[r²SCAN] MoNbN2 [P63/mmc, no. 194]: volume per atom = 10.4 A^3/atom
[PET-OMat-S (machine-learned potential)] AgCdZn4NiFe [Pmm2, no. 25], (2+2) SL: G_VRH = 34.26 GPa, Hill-averaged Young's modulus = 92.00 GPa, Poisson's ratio (Hill) = 0.343, longitudinal sound speed in the polycrystalline material = 4.122 km/s, shear sound speed (polycrystalline) = 2.016 km/s, elastic-constant Debye temperature TD = 275.3 K
[GGA-PBEsol] HgAsP [Pbcm], 2 + 2 superlattice (remark: doubtful): c-axis lattice parameter = 13.07 angstrom
[GGA-PBEsol] Al2S2Te [I41md, no. 109]: electron band mass = 0.37 m₀
[GGA-PBEsol] CaMg2S3 [P-3m1]: hole effective mass (harmonic mean over directions) = 0.502 m₀
[GGA-PBEsol] CuNi3 [C2/m, no. 12]: Cu–neighbour distance averaged over the 12 closest atoms = 2.470 angstrom
[GGA-PBEsol] Ni3CoSe2S2 [P-42m, no. 111], (2+2) SL: magnetization M = 0.18 Bohr magnetons per atom
[r²SCAN] MgAu2Al [P63/mmc]: volume per atom = 17.8 A^3/atom
[TM] CuRu2Hf [P4/mmm, no. 123]: volume per atom = 14.5 A^3/atom
[GGA-PBEsol] CsCl-type CuPd: computed band gap = 0.00 eV; vs experiment: band gap 0 eV (metallic, no gap)
[GGA-PBEsol] Mg2Zn2Cd2S4TeSe [Cm], 1 + 1 superlattice: volume per atom = 24.1 A^3/atom
[LDA] AgTi4 [I4/mmm, no. 139]: computed band gap = 0.00 eV
[SCAN+rVV10] MgSr3Se4 [P4/mmm, no. 123] (remark: doubtful: it includes the strain energy of another functional's geometry): formation energy from the elements = -2.03 eV per atom
[GGA-PBEsol] BeMgCdSSe2 [Pmn21], 2 + 2 superlattice: formation energy from the elements = -0.84 eV per atom
[PET-OMat-S (machine-learned potential)] Cu2NiCoLa2Si4 [P4mm, no. 99], (1+1) SL: compression modulus = 112 GPa
[LDA] KCsCAs2 [Cm, no. 8], (3+3) SL (remark: doubtful): electron band mass = 1.22 m₀